First-principles data

compound  symmetry  case  method  remark  volume per atom [Å^3/atom]  experiment
BaSrTi2O6  P4/mmm  -0.8% biaxial strain in the (001) plane  r²SCAN  -  12.2  -
orthorhombic Ag<sub>2</sub>SiSeTe<sub>2</sub>  Cmc2<sub>1</sub>  -0.8% biaxial strain in the (100) plane  PET-OMat-S+D3(BJ) (machine-learned potential)  -  27.5  -
cubic CoTa  Pm-3m  -  HISS  not the ground state  14.7  -
tetragonal Re<sub>3</sub>V<sub>4</sub>  I4/mmm  -  GGA-PBEsol  -  13.5  -
Pb2SeS  P4/mmm  +0.75% biaxial strain in the (001) plane  GGA-PBEsol  -  27.5  -
CuMoSe4  P-1  -  GGA-PBEsol  -  19.3  -
monoclinic PtPd<sub>5</sub>C<sub>2</sub>  C2  -  MACE-MPA-0 (machine-learned potential)  -  13.6  -
monoclinic C<sub>6</sub>H<sub>18</sub>SSi<sub>2</sub>  C2/c  at 6 GPa  r2SCAN+rVV10  -  7.4  C6H18SSi2 (C2/c) at ambient pressure: volume = 10.43 Å³/atom (100 K, diffraction)